WC run on GdSH (No. 129), at p = 6 GPa finished: largest spin moment on one atom = 6.943 μB
r²SCAN run on Mg2Al2MnS6 (C2/m) finished: largest spin moment on one atom = 4.398 μB
PBEsol run on HfZrMoTiO8 (P222), -0.8% uniaxial strain along [010] finished: largest spin moment on one atom = 1.106 μB, energy relative to the unstrained cell = 0.642 meV/atom, uniaxial stress, positive in tension = -2.461 GPa
r2SCAN+rVV10 run on C₄H₁₂Br₄FeP (No. 216), (001) biaxial strain, ε_∥ = +2%, ε_⊥ = 0 finished: largest spin moment on one atom = 3.865 μB
r²SCAN run on Sr2CuTeO6 (I4/m) finished: largest spin moment on one atom = 0.677 μB; vs experiment: ordered moment 0.69 μB (tetragonal double perovskite, powder, for Cu, 1.5 K, neutron diffraction)
HSE06 run on potassium iron ruthenium oxide K₂FeRuO₆ (No. 160), -1.5% axial strain in the [0001] direction finished: largest spin moment on one atom = 1.905 μB
r²SCAN run on Fe2BiSbO8 (Immm) finished: largest spin moment on one atom = 4.046 μB
PBEsol+SOC run on barium lanthanum ruthenium oxide Ba₂LaRuO₆ (No. 148), -0.8% axial strain in the [11̄00] direction finished: largest spin moment on one atom = 1.927 μB, largest orbital moment on one atom, in size = 0.031 μB; vs experiment: unstrained Ba2LaRuO6 (P-1): ordered moment 1.96 μB (powder, for Ru, neutron diffraction)